Calculated properties

formula; space group; case; theory; remark; volume [Å3/atom]; observed
Au₂GaInSe₄; I4̄2m; -; rMS-RPBEl; -; 26.4; -
Sr2Ca2Bi2S; I4/mmm; -; r2SCAN; -; 34.0; -
LuSnTi; P4/nmm; -; HISS; -; 22.9; -
Ru3PtGeSi3; P4mm; -; HSE06; -; 13.0; -
Po₃Se₈Te; P2/m; -; PET-MAD-S 1.6+D3(BJ) (machine-learned potential); -; 29.0; -
Br₄FrK₃; Cmmm; -; PET-MAD-S 1.6 (machine-learned potential); -; 40.6; -
NZnZr₂; C2/m; -; PBEsol; -; 15.7; -
LaSbY; P4/nmm; -; HSE06; -; 31.2; -
Al4AsSb3; Amm2; -; PET-MAD-S 1.6 (machine-learned potential); -; 27.8; -
Ti2ZnSi; P4/mmm; -; SevenNet-0 (machine-learned potential); -; 14.7; -
Au₃KNa₂PSb; R3m; -; HSE06; -; 25.5; -
BiNb₃; Pm3̄n; -; r²SCAN+SOC; -; 19.2; -
AgAl₄Cu; P4/mmm; -; LDA; -; 16.5; -
Li3Tl; Fm-3m; at 4.5 GPa; PET-OMAD-S (machine-learned potential); -; 15.6; Li3Tl (Fm-3m) at ambient pressure: volume 18.55 Å³/atom (diffraction)
BaCaAu2Sb2; P-3m1; -; PBEsol; -; 27.0; -
Al₂AsB₂P₃; Pm; -; LDA; -; 15.9; -
iron rhodium (FeRh); Pmma; -; PBEsol; not the ground state; 12.1; FeRh (Pm-3m): volume 13.41 Å³/atom (diffraction)
Co₂CuTi₃; P4/mmm; -; PBEsol; -; 13.1; -
Li₅Pt; P6̄2m; -; vdW-DF3-opt2; -; 15.0; -
Ge₃W₂; I4/mmm; -; optPBE-vdW; -; 15.7; -
AlInNb₂O₈; P2; -; HSE06; -; 11.0; -
TlCdInI5Br; P1; -; HSE06; -; 42.2; -
Cu₂Ga₃La; P6/mmm; biaxially strained by +1.6% in the (101̄0) plane; HISS; -; 17.8; -
AgH₆Rb₂Rh; P3̄m1; biaxially strained by -4.5% in the (0001) plane; optB88-vdW; -; 14.9; -